| Compound | Space group | System | Method | Remark | Result | lab value |
|---|---|---|---|---|---|---|
| PdPt<sub>2</sub> | P-3m1 | - | PW91 | - | density of electronic states g(E) within roughly 0.2 eV on either side of the Fermi level 1.766 states/eV per atom; average Fermi velocity 3.562 10⁵ m/s | - |
| B2 NiAl | Pm-3m | - | DFT-PBE | - | density of electronic states g(E) within roughly 0.2 eV on either side of the Fermi level 0.429 states/eV per atom; polycrystalline shear modulus in the Voigt-Reuss-Hill approximation 70.60 GPa; polycrystalline Young's modulus (Hill) 184.1 GPa; elastic stiffness coefficient c<sub>11</sub> 199.7 GPa; elastic stiffness coefficient c<sub>12</sub> 134.5 GPa; elastic stiffness coefficient c<sub>44</sub> 117.7 GPa | shear modulus 71.5 GPa (polycrystal, 295 K), Young's modulus 206 GPa (B2), C11 204.6 GPa (single crystal), C12 143 GPa (B2, single crystal, 298 K), C44 112.1 GPa (B2) |
| hexagonal Pd2Ge | P-62m | +4.5% biaxial strain in the (10-10) plane, other dimensions held | DFT-PBE | - | density of electronic states g(E) within roughly 0.2 eV on either side of the Fermi level 0.267 states/eV per atom | - |
| Pt<sub>2</sub>Pd<sub>3</sub>Ge<sub>2</sub>Si<sub>3</sub> | P3m1 | at 2.5 GPa | DFT (LDA) | - | density of electronic states g(E) within roughly 0.2 eV on either side of the Fermi level 0.400 states/eV per atom | - |
| CuInO<sub>2</sub> | P4mm | at 12 GPa | revPBE+D3(BJ) | - | density of electronic states g(E) within roughly 0.2 eV on either side of the Fermi level 0.236 states/eV per atom; average Fermi velocity 6.594 10⁵ m/s | - |
| 4H-Ag | P63/mmc | +1.2% biaxial strain in the (0001) plane | DFT-PBEsol | - | density of electronic states g(E) within roughly 0.2 eV on either side of the Fermi level 0.275 states/eV per atom; average Fermi velocity 13.40 10⁵ m/s; mean in-plane normal stress in the tension-positive convention 2.227 GPa | - |
| Pt3NiGeSi3 | Pm | - | DFT-r2SCAN | - | density of electronic states g(E) within roughly 0.2 eV on either side of the Fermi level 0.262 states/eV per atom | - |
| L12 FePt<sub>3</sub> | - | - | DFT-PBE | not the ground state | density of electronic states g(E) within roughly 0.2 eV on either side of the Fermi level 1.097 states/eV per atom; electron spin polarization in an energy window around E<sub>F</sub> -38.62 %; polycrystalline shear modulus in the Voigt-Reuss-Hill approximation 87.58 GPa; polycrystalline Young's modulus (Hill) 232.9 GPa; elastic stiffness coefficient c<sub>11</sub> 316.6 GPa; elastic stiffness coefficient c<sub>12</sub> 183.9 GPa | - |
| NbReS<sub>2</sub>Se<sub>2</sub> | P-6m2 | +2% uniaxial strain along [1-100] | LDA+SOC | - | density of electronic states g(E) within roughly 0.2 eV on either side of the Fermi level 0.739 states/eV per atom | - |
| VNbSe<sub>4</sub> | Cmmm | -2% biaxial strain in the (001) plane | DFT-PBE | - | density of electronic states g(E) within roughly 0.2 eV on either side of the Fermi level 0.733 states/eV per atom; electron spin polarization in an energy window around E<sub>F</sub> 20.24 %; highest spin moment of any atom 0.661 μB | - |
| Hf<sub>2</sub>CoCu | P4/mmm | on the lattice of Ti2CoCu | AM05 | - | density of electronic states g(E) within roughly 0.2 eV on either side of the Fermi level 0.713 states/eV per atom; average Fermi velocity 4.670 10⁵ m/s; highest spin moment of any atom 0.000 μB | - |
| ZrMoSiGe | Pmmm | at 6 GPa | DFT-PBEsol | - | density of electronic states g(E) within roughly 0.2 eV on either side of the Fermi level 0.535 states/eV per atom; average Fermi velocity 5.611 10⁵ m/s | - |
| PtRhAl4 | P4/mmm | +4.5% uniaxial strain along [100] | r2SCAN+rVV10 | - | density of electronic states g(E) within roughly 0.2 eV on either side of the Fermi level 0.383 states/eV per atom | - |
| Mn<sub>2</sub>Cu<sub>2</sub>GeSb | Pmm2 | - | DFT-PBEsol | - | density of electronic states g(E) within roughly 0.2 eV on either side of the Fermi level 0.618 states/eV per atom; electron spin polarization in an energy window around E<sub>F</sub> -3.92 %; highest spin moment of any atom 3.011 μB | - |
| Ti4CrAlN2 | P-6m2 | - | WC | - | density of electronic states g(E) within roughly 0.2 eV on either side of the Fermi level 0.643 states/eV per atom; electron spin polarization in an energy window around E<sub>F</sub> 0.56 %; highest spin moment of any atom 2.434 μB | - |
| RuCoSi<sub>4</sub> | R-3m | - | DFT-PBE | - | density of electronic states g(E) within roughly 0.2 eV on either side of the Fermi level 0.356 states/eV per atom | - |